First-principles data

Calculations on cobalt metaphosphate (C2/c, monoclinic) with r2SCAN+U yield a bulk over shear modulus of 1.83, a longitudinal sound speed of 6.01 km/s, a transverse sound speed of 3.38 km/s, a mean sound speed of 3.76 km/s, a Debye temperature of 490 K and a minimum lattice thermal conductivity of 1.4 W/(m K).

With r²SCAN, we obtain for In4B6O15 (R3, rhombohedral) a mean Bader basin volume (In) of 11.6 Å³, a mean Bader basin volume (B) of 1.6 Å³ and a mean Bader basin volume (O) of 15.9 Å³.

With r²SCAN, we obtain for Fe2NiPd (I4/mmm, tetragonal) a field gradient Vzz (Pd) of 0.44 ×10²¹ V/m², a field gradient's asymmetry (Pd) of 0.00, a quadrupole coupling size (Pd) of 6.96 MHz and a highest NQR line (Pd) of 2.09 MHz.

Calculations on LaRhSn3 (P2/m, monoclinic) with r²SCAN yield an interband ε2 (3 eV) of 16 and an interband ε2 (5 eV) of 9.7.

Calculations on Ca2Co2GaC (Immm, orthorhombic) with r²SCAN yield a field gradient Vzz (C) of -3.77 ×10²¹ V/m² and a field gradient's asymmetry (C) of 0.05.

With r²SCAN, we obtain for SrPd3As2 (C2/m, monoclinic) a mean Bader basin volume (Sr) of 18.5 Å³, a mean Bader basin volume (Pd) of 18.2 Å³ and a mean Bader basin volume (As) of 20.7 Å³.

Calculations on BaCaMg2In2 (P-3m1, trigonal) with r²SCAN yield a reflectance (450 nm) of 51 %, a reflectance (550 nm) of 47 %, a reflectance (633 nm) of 54 % and a reflectance (650 nm) of 54 %.

With r2SCAN+rVV10, we obtain for CsLiUS3 (Cmcm, orthorhombic) a field gradient Vzz (Cs) of 7.24 ×10²¹ V/m², a field gradient's asymmetry (Cs) of 0.11, a quadrupole coupling size (Cs) of 0.600 MHz, a highest NQR line (Cs) of 0.128 MHz, a field gradient Vzz (Li) of 0.061 ×10²¹ V/m² and a field gradient's asymmetry (Li) of 0.69.

With r²SCAN, we obtain for BaAuGe3 (I4mm, tetragonal) a theoretical band gap of 0.00 eV.

Calculations on Ba3Ag4Au4 (Immm, orthorhombic) with r²SCAN yield a states at the Fermi level per eV per atom of its element (Ba 5d) of 0.45, a states at the Fermi level per eV per atom of its element (Ag 4d) of 0.030 and a states at the Fermi level per eV per atom of its element (Au 5d) of 0.041.

With r2SCAN+rVV10, we obtain for CaAgSb (F-43m, cubic) an electron density of states mass of 1.5 m_e, an effective density of conduction states at 300 K of 4.5e+19 per cm³, a distance to the next conduction band of 1.56 eV, a hole mass of 0.19 m_e, a hole density of states mass of 0.45 m_e and an effective density of valence states at 300 K of 7.7e+18 per cm³. In experiments on CaAgSb (Pnma), the hole mass is 0.5 m_e (polycrystal, 323 K, Seebeck and Hall data).

Calculations on RbSn2VF8 (P-1) with r2SCAN+U+rVV10 shifted to the HSE06 gap yield a refractive index at long wavelengths of 1.67, an electronic permittivity of 2.78, a refractive index at 589 nm of 1.70, a birefringence at long wavelengths of 0.061, a birefringence at 589 nm of 0.070 and a Abbe number of 33.

Calculations on MgGaAl4 (Cmmm) with r²SCAN yield an elastic constant (C11) of 118 GPa, an elastic constant (C12) of 59.6 GPa, an elastic constant (C13) of 64.1 GPa, an elastic constant (C22) of 109 GPa, an elastic constant (C23) of 39.9 GPa and an elastic constant (C33) of 117 GPa.

Calculations on TaCo4Zn (F-43m, cubic) with r²SCAN yield a site moments (Ta) of -0.43 μB, a site moments (Co) of 1.55 μB and a site moments (Zn) of -0.03 μB.

With r²SCAN, we obtain for TiAl2Ge (I4/mmm, tetragonal) a unscreened plasma energy of free electrons of 3.51 eV, a least unscreened plasma energy over polarisations of 3.35 eV, a lowest plasmon of 17.54 eV, a sunlight absorbed by an opaque piece of 42 %, a daylight through a 10 nm film of 14 % and a width of hyperbolic range of 0.00 eV.

With HSE06, we obtain for CsK2PuO5 (Immm, orthorhombic) a theoretical band gap of 3.17 eV.